First-principles data

r²SCAN gives Ba₃ZnSb₂O₉ (No. 194) a calculated energy band gap of 3.03 eV. G0W0 with spin-orbit coupling gives Mg₂CdSe₃ (No. 36) a calculated energy band gap of 3.54 eV. HSE06 predicts that CaSO4 (Cmcm) has a calculated energy band gap of 7.55 eV. HSE06 gives AgPtO₂ (No. 10) a calculated energy band gap of 1.66 eV. r2SCANh gives Y₂TlTe (No. 63) a calculated energy band gap of 0.00 eV. r²SCAN gives Sc₁₂Ni₆Ge (No. 204) a calculated energy band gap of 0.00 eV. HSE06 gives MgAsSe₃ (No. 12) a calculated energy band gap of 2.19 eV. r²SCAN gives Ag₂HfS₃ (No. 64) a calculated energy band gap of 1.36 eV. G0W0 with spin-orbit coupling predicts that GaGeS3 (P-31m) has a calculated energy band gap of 2.16 eV. HSE06 gives CuAlP₂S₆ (No. 5) a calculated energy band gap of 2.70 eV. GW (G0W0@r2SCAN) gives Ba₂AuScO₄ (No. 123) (start: r²SCAN) a calculated energy band gap of 3.47 eV. HSE06 predicts that Ca₃Sc₄O₉ (No. 146) has a calculated energy band gap of 5.76 eV. Experimentally, ScP (Fm-3m) has a band gap of 1.1 eV. r²SCAN predicts that zinc-blende ScP has a calculated energy band gap of 1.93 eV. As measured, MgTe (phase not stated) has a band gap of 3.5 eV (approximate value). DD-r2SCANH with spin-orbit coupling gives NiAs-type MgTe (P63/mmc) a calculated energy band gap of 1.74 eV. In experiments on Ca2CdP2 (Cmc21), the optical gap is 1.98 eV (at an unstated temperature, by optical measurements). HSE06+D3 predicts that Ca₂CdP₂ (No. 36) has a calculated energy band gap of 1.88 eV. HSE06+D3 predicts that ZnAlAsS (No. 160) has a calculated energy band gap of 2.34 eV. r²SCAN gives TiNi₆Ge (No. 225) a calculated energy band gap of 0.00 eV. r²SCAN predicts that ordered KTe₀.₅Se₁.₅ (No. 14) has a calculated energy band gap of 2.09 eV. DD-r2SCANH with spin-orbit coupling predicts that Ag₂ZnIn₂S₅ (No. 8) has a calculated energy band gap of 1.53 eV. HSE06 predicts that Al4GeO8 (C2/m) has a calculated energy band gap of 5.99 eV. r2SCANh predicts that Zn₁₅Ge₁₇As₈P₂₄ (No. 1) (NM calculation) has a calculated energy band gap of 0.85 eV. r²SCAN gives Fe15GaGe4 (P4/mmm) a calculated energy band gap of 0.00 eV. HSE06 gives Sr₂Sn (No. 62) a calculated energy band gap of 0.53 eV. HSE06 gives Tl2Cu2GeSe4 (Fmm2) a calculated energy band gap of 0.74 eV. r²SCAN predicts that Mg3Ag4In (R-3m) has a calculated energy band gap of 0.00 eV. HSE06 gives Ca₁₆Al₂₄Cr₃O₆₀(SO₄) (No. 82) a calculated energy band gap of 4.24 eV. Experimentally, YVO4 (I41/amd) has a band gap of 3.8 eV. HSE06 gives YVO₄ (No. 141) a calculated energy band gap of 4.59 eV. HSE06 with spin-orbit coupling predicts that Cu2CdGeSe2S2 (Pmn21) has a calculated energy band gap of 1.41 eV. HSE06 predicts that BiIn₇Se₂₀ (No. 8) has a calculated energy band gap of 1.49 eV. HSE06 gives Pb₁₆RhTi₁₅O₄₈ (No. 107) a calculated energy band gap of 1.41 eV. HSE06 gives Rb₃OI (No. 194) a calculated energy band gap of 1.87 eV. G0W0 with spin-orbit coupling predicts that LuGaO₃ (No. 185) has a calculated energy band gap of 5.04 eV.